| compound | functional | volume [Å³ per atom] | lab value |
|---|---|---|---|
| β-tungsten silicide | CHGNet 0.3.0 (machine-learned potential) | 13.6 | WSi2 (I4/mmm): volume = 13.48 Å³/atom (diffraction) |
| bcc metallic silver | DFT-PBE | 17.9 | Ag (Fm-3m): volume = 17.06 Å³/atom (diffraction) |